Simulation summary

Task: estimate the LDA result for scheelite-type SrMoO4.
Answer: volume 14 Å³/atom
Measurements on it find a volume of 14.55 Å³/atom (diffraction).

Task: estimate the vdW-DF3-opt2 result for RhSi in P21/c.
Answer: volume 13 Å³/atom
In experiments on it, the volume is 13.04 Å³/atom (diffraction).

Task: estimate the LDA result for monoclinic CuF2 in P21/c.
Answer: lattice constant a 3.199 Å, lattice constant b 4.501 Å, lattice constant c 5.237 Å and cell angle β 120.76 degrees
In experiments on it, a = 3.302, b = 4.56, c = 5.352 Å (295 K, powder X-ray diffraction, on the paper's own axes).

Task: estimate the r²SCAN result for Y3Fe5O12 garnet.
Answer: formation energy -2.6 eV/atom
As measured, Y3Fe5O12 (Ia-3d) has a formation enthalpy of -4980 kJ/mol, or -2.58 eV/atom (cubic garnet, powder, 298 K, oxide melt drop solution calorimetry).

Task: estimate the HSEsol result for filled skutterudite CeFe4P12.
Answer: bulk modulus 177 GPa
Measurements on it find a bulk modulus of 162 GPa (filled skutterudite, high-pressure X-ray diffraction).

Q: What does BEEF-vdW give for AlB2-type MgB2 in P6/mmm?
A: The lattice constant a is 3.079 Å and the lattice constant c is 3.525 Å.
In experiments on it, a = 3.086, c = 3.525 Å (hexagonal, polycrystal, powder XRD).

Task: estimate the LAK result for BaSnS2 in P2_1/c.
Answer: volume 31 Å³/atom
Experiment gives BaSnS2 (P21/c) a volume of 28.57 Å³/atom (diffraction).

Q: What does AM05 give for titanite-type CaSi2O5 in C2/c?
A: The elastic constant C33 is 350 GPa, the elastic constant C44 is 33.3 GPa and the elastic constant C66 is 92.6 GPa.

Task: estimate the HSEsol result for LaPO4 in P2_1/c.
Answer: lattice constant a 6.446 Å, lattice constant b 7.036 Å, lattice constant c 8.211 Å and cell angle β 126.27 degrees
When it is measured, a = 6.839, b = 7.075, c = 6.508 Å (monazite, P21/n setting, powder XRD, on the paper's own axes).

Task: estimate the LAK result for seligmannite (PbCuAsS3).
Answer: theoretical band gap 1.1 eV
In the lab, it shows a band gap of 1.33 eV (295 K).

Q: What does HSE06 give for hcp Ti?
A: The elastic constant C33 is 229 GPa, the elastic constant C44 is 74.0 GPa and the elastic constant C66 is 70.5 GPa.
In experiments on it, the C33 is 181 GPa (hcp alpha, single crystal, ultrasonic), the C44 is 47 GPa (hexagonal, single crystal, 298 K) and the C66 is 35.2 GPa (single crystal).

Task: estimate the BEEF-vdW result for euclase (BeAlSiO4(OH)).
Answer: theoretical band gap 5.6 eV

Q: What does PBE0 give for BaPd(IO3)4 in P1?
A: The theoretical least direct gap is 4.76 eV.
Experiment gives it a band gap of 1.97 eV (UV-vis diffuse reflectance).

Task: estimate the BLYP result for cubic SiP2O7 in Pa-3 (remark: without LO-TO splitting).
Answer: highest zone-center phonon frequency 1288 cm-1
Experiment gives SiP2O7 (Pa-3) a highest zone-centre phonon of 1234 cm⁻¹ (cubic, polycrystal, Ag mode, Raman spectroscopy).

Task: estimate the PBE0 result for PbFeO(BO3) in Pnma.
Answer: volume 13 Å³/atom
Experiment gives it a volume of 12.43 Å³/atom (diffraction).

Task: estimate the B3LYP result for rhombohedral Sb2Te3 (remark: it relaxed far from the starting structure).
Answer: theoretical band gap 1.3 eV
As measured, it has a band gap of 0.3 eV (tetradymite, 298 K).

Task: estimate the G₀W₀@HSE06 result for Nd2Te3 in Pnma (on the r2SCAN+rVV10 structure) (remark: 4f levels left out).
Answer: theoretical least direct gap 0.77 eV
As measured, Nd2Te3 (Th3P4 type, I-43d) has a band gap of 0.6 eV.

Task: estimate the RPBE result for sursassite Mn2Al3Si3O11(OH)3.
Answer: elastic constant C33 224 GPa, elastic constant C44 43.2 GPa and elastic constant C66 79.3 GPa

Q: What does vdW-DF2 give for SrFe2As2 in I4/mmm?
A: The formation energy is -0.5 eV/atom.

Q: What does vdW-DF3-opt2 give for ErPdBi in F-43m?
A: The isotropic shear modulus is 39.6 GPa, the isotropic Young's modulus is 103 GPa, the isotropic Poisson's ratio is 0.305, the elastic constant C11 is 137 GPa, the elastic constant C12 is 63.6 GPa and the elastic constant C13 is 63.6 GPa.
Measurements on ErPdBi (F-43m) find a Young's modulus of 110 GPa (half-Heusler, polycrystal, PEM).

Q: What does RPBE give for hexagonal Mn3Ge in P6_3/mmc?
A: The volume is 13 Å³/atom.

Q: What does r²SCAN give for B1 AgCl (remark: of the electrons alone, at long wavelengths)?
A: The refractive index is 2.13 and the birefringence is 0.000.
Experimentally, it has a refractive index of 2.0105 (at 1500 nm, 297.05 K).

Q: What does r2SCAN+rVV10 give for demicheleite-(Br) (BiSBr) in Pnma?
A: The theoretical band gap is 2.3 eV.
Measurements on it find a band gap of 1.95 eV (experimental value quoted from Springer Materials).

Task: estimate the revPBE+D3 result for matlockite-type BiOI.
Answer: theoretical band gap 1.7 eV
Experiment gives BiOI (P4/nmm) a band gap of 1.89 eV (matlockite (PbFCl type), single crystal, indirect).